Calculated properties

- WSTe, sheet, two layers, turned 180°, S over W: DFT-HSE06 calculated energy gap 0.43 eV
- Sb2Se2Te, 2D form: HSE06@PBE calculated energy gap 1.07 eV
- NbSc (space group P-6m2), 3/3 superlattice: DFT-PBE calculated energy gap 0.00 eV
- CsGeI2Br (space group Pmmm): DFT-PBEsol calculated energy gap 1.34 eV
- TaKO3 (space group Pm-3m): HSE06@PBE calculated energy gap 3.86 eV [experimental value: band gap = 3.5 eV (powder, diffuse reflectance)]
- tetragonal PbTiO3 (space group P4mm): LDA+U calculated energy gap 2.27 eV
- ScInGaAlO6 (space group R3), 1 + 1 superlattice: vdW-DF-cx calculated energy gap 3.16 eV
- LiNaIn2O2 (space group P4/mmm), 2/2 superlattice: DFT-PBE calculated energy gap 0.00 eV
- YLaCl6 (space group P-6): GW (G0W0 from PBE) (remark: doubtful) calculated energy gap 8.29 eV
- anatase (TiO2): DFT-HSE06 calculated energy gap 3.57 eV [experimental value: band gap = 3.2 eV (anatase, bulk value)]
- Bi2SeTe2, sheet, two layers, parallel, Te over Se: DFT (LDA) calculated energy gap 0.45 eV
- SiS2-type BeCl2: HSE06@PBE calculated energy gap 7.93 eV
- Ni2Cu2AlIn (space group P3m1), 1 + 1 superlattice: PW91 calculated energy gap 0.00 eV
- Al2GaIn3As6 (space group P-4m2): PBEsol0 calculated energy gap 1.87 eV
- GaInAsP (space group Pmm2): TASK calculated energy gap 1.42 eV
- L21 AlFe2V: DFT-r2SCAN calculated energy gap 0.18 eV